Formula, Symmetry, Method, Remark, Result, observed
Be4B, P4/nmm, rVV10, -, lattice constant a 3.341 Å; lattice constant c 6.979 Å, "a = 3.369, c = 7.05 Å (diffraction)"
rock-salt YS, -, LDA, -, lattice constant a 5.417 Å, "a = 5.493 Å (NaCl type, 298 K)"
HgCr2S4, Fd-3m, r2SCAN+D3, D3 may have made this false; the highest of several; with HSE06's ε∞, LO phonon at Γ 384 cm⁻¹, -
CaO, -, HSE06+D3, -, TO phonon at Γ 305 cm⁻¹, zone-centre TO phonon = 300 cm⁻¹ (infrared)
rutile ZnF2, P42/mnm, r²SCAN, -, elastic constant C33 206 GPa; elastic constant C44 37.7 GPa; elastic constant C66 85.8 GPa, "C33 = 192.2 GPa, C44 = 39.5 GPa, C66 = 80.7 GPa"
pyrite-type OsSe2, -, r²SCAN, -, volume 18 Å³ per atom, volume = 17.52 Å³/atom (diffraction)
RhSi, P2_1/c, HSE06, -, computed band gap 0.0 eV, -
huntite-type GdFe3(BO3)4, -, B3LYP, -, elastic constant C33 209 GPa; elastic constant C44 49.7 GPa; elastic constant C66 74.1 GPa, -